Calculated properties

crystal, symmetry, lab value, method, average volume per atom [Å3/atom]
Na₂Be₄B₄O₁₁, P1, -, hybrid DFT (HSE06), 9.6
W, Im-3m, "volume 15.85 Å³/atom (298 K, diffraction)", DFT (r2SCAN), 15.9
α-P4S3, Pnma, volume 24.29 Å³/atom (diffraction), r2SCAN+rVV10, 24.5
D0a Ni₃Nb, -, volume 12.32 Å³/atom (diffraction), vdW-DF3-opt2, 12.1
AlTi₂C MAX phase, P6₃/mmc, -, DFT (r2SCAN), 13.9
Bi₁₂SiO₂₀, I23, volume 15.63 Å³/atom (diffraction), optB88-vdW, 16.0
cerium telluride CeTe₃, Cmcm, CeTe3 (Ama2): volume 31.13 Å³/atom (diffraction), PBE+D3, 29.9
ferroselite (FeSe₂), -, volume 16.61 Å³/atom (diffraction), rev-vdW-DF2, 16.5